Simulation summary

We ran BEEF-vdW on Pd10 Ti1 V1 (space group C2/m) and found that its atomic volume is 15.4 Å³ per atom.
We ran r²SCAN on Si1 Ti1 V1 (space group P4/nmm) and found that its atomic volume is 14.4 Å³ per atom.
We ran GGA-PBEsol on KCdFBrCl (space group P1) and found that its atomic volume is 26.6 Å³ per atom.
We ran r²SCAN on V3Nb5 (space group P4/mmm) and found that its atomic volume is 16.3 Å³ per atom.
When C1 Nb1 O8 Rb3 (space group Cm) is calculated with GGA-PBEsol, the atomic volume is 17.1 Å³ per atom.
We ran MACE-MPA-0 (machine-learned potential) on Cr1 Fe1 Pt6 (space group P4/mmm) and found that its atomic volume is 15.0 Å³ per atom.
When Co3 Fe3 Pd2 (space group P4mm) is calculated with GGA-PBEsol, the atomic volume is 11.9 Å³ per atom.
In the lab, unstrained Tb1 Te1 (Fm-3m) shows a volume of 28.89 Å³/atom (diffraction). When Tb1 Te1 (space group Fm$\bar{3}$m) ((110) biaxial strain, ε = -1%) is calculated with MACE-MPA-0 (machine-learned potential), the atomic volume is 29.2 Å³ per atom.
When Cl6 Ge1 Sr1 (space group R$\bar{3}$m) is calculated with GGA-PBEsol, the atomic volume is 29.1 Å³ per atom.
We ran PET-MAD-S 1.6 (machine-learned potential) on Sn7S6Se (space group R-3) (+0.75% biaxial strain in the (11-20) plane) and found that its atomic volume is 25.5 Å³ per atom.
When ordered Al$_{0.5}$In$_{0.5}$B$_4$P$_3$Sb$_2$ (space group Pm) (-1% [010] uniaxial strain) is calculated with GGA-PBEsol, the atomic volume is 16.0 Å³ per atom.
We ran GGA-PBEsol on ordered Mg$_{0.25}$Hg$_{0.25}$Zn$_{0.5}$Te (space group R3m) and found that its atomic volume is 30.8 Å³ per atom.
We ran HSE on BaCa2Sn (space group Cmcm) and found that its atomic volume is 40.7 Å³ per atom.
When ordered Hf$_{2.5}$Zr$_{0.5}$CP (space group Amm2) ((100) biaxial strain, ε = +1.5%) is calculated with PET-OMat-S (machine-learned potential), the atomic volume is 16.4 Å³ per atom.
When Ga2AlN2Sb (space group P63mc) is calculated with r2SCAN+rVV10, the atomic volume is 16.3 Å³ per atom.
When Cr1 Ta2 (space group I4/mmm) is calculated with HSE, the atomic volume is 15.8 Å³ per atom.
When Fe1 Ni1 Pt1 Si3 (space group Pmm2) is calculated with PET-OMat-S (machine-learned potential), the atomic volume is 13.9 Å³ per atom.
When Ag1 Cu3 Pt2 (space group P4/mmm) is calculated with HSE, the atomic volume is 14.0 Å³ per atom.
We ran GGA-PBEsol on Al3 Cr4 Ta1 (space group P4/mmm) and found that its atomic volume is 13.9 Å³ per atom.
When YGaN2 (space group P-3m1) is calculated with SevenNet-l3i5 (machine-learned potential), the atomic volume is 12.3 Å³ per atom.
We ran MACE-MPA-0 (machine-learned potential) on ordered Ta$_{0.5}$Nb$_{0.5}$RuNi$_2$ (space group Pmm2) and found that its atomic volume is 13.3 Å³ per atom.
When As1 Au3 K1 Na2 P1 (space group Cm) (R3m site ordering) is calculated with PET-OMat-S (machine-learned potential), the atomic volume is 24.5 Å³ per atom.
As measured, C10H6Te2 (P-1) has a volume of 13.11 Å³/atom (298 K, diffraction). We ran rVV10 on C$_{10}$H$_6$Te$_2$ (space group P$\bar{1}$) and found that its atomic volume is 12.6 Å³ per atom.
We ran GGA-PBEsol on Ag3Sb2 (space group Ibam) and found that its atomic volume is 21.3 Å³ per atom.